Simulation summary

## C20H14F4I2N2O4 (space group #2)
r²SCAN+rVV10 results
∂E_g/∂p: -159 meV/GPa
theoretical V(dE_g/dV): 1.65 eV
theoretical hydrostatic deformation potential of the lowest direct gap (dE/d ln V): 1.62 eV
K: 10.4 GPa

## Ba(VO)2(PO4)2 (space group #14)
r²SCAN+U results
∂E_g/∂p: -3.9 meV/GPa
theoretical V(dE_g/dV): 0.30 eV
theoretical hydrostatic deformation potential of the lowest direct gap (dE/d ln V): 0.32 eV
logarithmic derivative of the magnetic moment with respect to volume: 0.23
K: 77.5 GPa

## Ag2NiGaF7 (space group #74)
r²SCAN+U results
∂E_g/∂p: -23.3 meV/GPa
theoretical V(dE_g/dV): 2.01 eV
theoretical hydrostatic deformation potential of the lowest direct gap (dE/d ln V): 1.89 eV
logarithmic derivative of the magnetic moment with respect to volume: -0.01
K: 86.3 GPa

## CrIrF6 (space group #148)
r²SCAN+U results
∂E_g/∂p: 46.9 meV/GPa
theoretical V(dE_g/dV): -2.49 eV
theoretical hydrostatic deformation potential of the lowest direct gap (dE/d ln V): -3.10 eV
logarithmic derivative of the magnetic moment with respect to volume: 0.10
K: 53.2 GPa

## chalcopyrite magnesium silicon phosphide
r2SCAN results
∂E_g/∂p: -42.8 meV/GPa
theoretical V(dE_g/dV): 3.35 eV
theoretical hydrostatic deformation potential of the lowest direct gap (dE/d ln V): 3.35 eV
K: 78.1 GPa

## Ba3Zr2VO9 (space group #12)
r²SCAN+U results
∂E_g/∂p: -17.8 meV/GPa
theoretical V(dE_g/dV): 2.86 eV
theoretical hydrostatic deformation potential of the lowest direct gap (dE/d ln V): 2.69 eV
logarithmic derivative of the magnetic moment with respect to volume: 0.69
K: 161 GPa

## cubic Sc2O3 (space group Ia-3)
r2SCAN results
∂E_g/∂p: 8.5 meV/GPa
theoretical V(dE_g/dV): -1.55 eV
theoretical hydrostatic deformation potential of the lowest direct gap (dE/d ln V): -1.55 eV
K: 182 GPa
expt.: bulk modulus = 198 GPa (single crystal, equation of state)

## CsBC3BrF9 (space group P213)
r2SCAN results
∂E_g/∂p: 72.5 meV/GPa
theoretical V(dE_g/dV): -0.61 eV
theoretical hydrostatic deformation potential of the lowest direct gap (dE/d ln V): -0.67 eV
K: 8.4 GPa